Within HSE06, ordered RaMg₂Se₁.₅S₁.₅ (No. 5) is found to have a mass per unit volume of 4.801 g/cm3, a mean nearest-neighbor separation of 2.676 Å, an a-axis lattice constant of 6.839 Å, a lattice constant b of 13.41 Å, a unit-cell edge length c of 6.839 Å and a lattice parameter β (conventional cell) of 103.2 °. Within r2SCAN, silver ferrite (No. 122) is found to have a min. optical phonon freq. at Γ (imag. as negative) of 44.03 cm^-1. Rb₂PdSe₂ (No. 71) (using the Cs₂PdSe₂ cell parameters) was studied in r2SCAN (remark: without LO-TO splitting), where its maximum zone-center phonon frequency (no LO-TO splitting) equals 218 cm^-1. ordered Nb₀.₅Ta₀.₅Mo₂ (No. 35) was studied in HSE06, where its near-Fermi-level density of states (DOS, window half-width ≈ 0.2 eV) equals 0.436 states/eV per atom. Within PET-MAD-S 1.6 (machine-learned potential), ordered In₀.₅Ga₀.₂₅Al₀.₂₅Sb₀.₇₅As₀.₂₅ (No. 1) is found to have a min. optical phonon freq. at Γ (imag. as negative) of 51.70 cm^-1. Within LDA, Co7Al (Fm-3m) (+0.75% uniaxial strain along [001]) is found to have a magnetic moment of 1.16 μB/atom. LiNa₂BiBr₆ (No. 146) was studied in PBEsol, where its average volume per atom equals 31.0 Å³ per atom. Within MS0, 2H delafossite GaCuO₂ is found to have an average volume per atom of 11.0 Å³ per atom. Experimentally, GaCuO2 (R-3m) has a volume of 11.32 Å³/atom (diffraction). TiTaC (No. 109) was studied in SevenNet-l3i5 (machine-learned potential), where its average volume per atom equals 13.7 Å³ per atom. Within MACE-MPA-0 (machine-learned potential), Na2TiTeO6 (R3) (-0.8% biaxial strain in the (0001) plane) is found to have a strain energy of 1.373 meV per atom and a mean in-plane stress σ∥ (positive = tensile) of -2.147 GPa. CaSn₂Sb (No. 123) ((001) biaxial strain, ε = -3%) was studied in PBEsol, where its calculated bandgap equals 0.00 eV. niobium diarsenide (No. 12) ((001) biaxial strain, ε = +1.5%) was studied in r2SCAN, where its average volume per atom equals 18.6 Å³ per atom. Experiment gives unstrained NbAs2 (C2/m) a volume of 18.01 Å³/atom (295 K, diffraction). BaFeSeO6 (P312) (on the lattice of BaFeTeO6) was studied in r2SCAN (remark: doubtful: the run may have ended in a false, metastable or unconverged electronic or spin state; without LO-TO splitting), where its maximum zone-center phonon frequency (no LO-TO splitting) equals 793 cm^-1. Co4P4SeS3 (R3) (+2.4% biaxial strain in the (10-10) plane) was studied in GLLB-SC, where its calculated bandgap equals 1.20 eV. MoPd₄ (No. 166) ((0001) biaxial strain, ε = -1.5%) was studied in r2SCAN (remark: without LO-TO splitting), where its maximum zone-center phonon frequency (no LO-TO splitting) equals 239 cm^-1. Within BEEF-vdW, Mg₇In (No. 187) is found to have an E_form of -0.02 eV/atom. CdAsP (No. 24) was studied in HSE06, where its a-axis lattice constant equals 8.943 Å, its lattice constant b equals 8.145 Å, its unit-cell edge length c equals 4.593 Å, its mass per unit volume equals 5.052 g/cm3, its mean nearest-neighbor separation equals 2.422 Å and its average distance between Cd and its 4 nearest neighbours equals 2.681 Å. Within r2SCAN, ScZrTaO₆ (No. 102) ((001) biaxial strain, ε = +1.2%) is found to have an average volume per atom of 12.4 Å³ per atom. Within HISS, BaSi2 (P4332) is found to have an average volume per atom of 25.1 Å³ per atom. In the lab, BaSi2 (P-3m1) shows a volume of 25.20 Å³/atom (diffraction). In₅AlN₆ (No. 157) was studied in revTPSS, where its calculated bandgap equals 0.15 eV. Within r2SCAN, Ga3Al2P2Sb3 (R3m) (+4.5% shear strain between [11-20] and [1-100]) is found to have a calculated bandgap of 0.14 eV. Within PBEsol, MgSc₄Zr (No. 123) is found to have an incompressibility of 59 GPa. Within r2SCAN, Li₂ScBS₄ (No. 82) is found to have an average volume per atom of 19.1 Å³ per atom. rutile-type ruthenium(IV) oxide (+1.8% [110]/[001] shear strain) was studied in MACE-MPA-0 (machine-learned potential), where its strain energy equals 0.913 meV per atom and its σ_shear equals 1.487 GPa.